Q: What does MACE-MPA-0 (machine-learned potential) give for Pd₃As₂Se₂ in C2/m?
A: The ΔH_f is -0.24 eV/atom.

Q: What does PET-OMat-S (machine-learned potential) give for Hg₄Zn₄S₇Se in P3m1 (-4.5% uniaxial strain along [0001], other dimensions held) (remark: without LO-TO splitting)?
A: The highest-frequency Γ mode without LO–TO splitting is 337 cm^-1.

Task: estimate the DFT-PBEsol result for CuHgO₂ in P3m1.
Answer: atomic volume 13.6 A^3/atom

Task: estimate the DFT-PBEsol result for CeCrAsS in P4/nmm.
Answer: magnetization M 0.00 μ_B/atom

Q: What does HSE06@PBE give for fluorite CaF₂ (+1% uniaxial strain along [001])?
A: The calculated E_gap is 9.43 eV.
In experiments on unstrained CaF2 (Fm-3m), the band gap is 12.0 eV.

Task: estimate the PET-OMat-S (machine-learned potential) result for LaAu in Cmcm (+0.5% biaxial strain in the (001) plane).
Answer: atomic volume 28.1 A^3/atom

Q: What does PET-OMAD-S (machine-learned potential) give for Al₆P₅As in P3m1?
A: The ΔH_f is -0.54 eV/atom.

Task: estimate the MACE-MPA-0 (machine-learned potential) result for Al₂InGa₃N₃P₃ in P31m.
Answer: incompressibility 88 GPa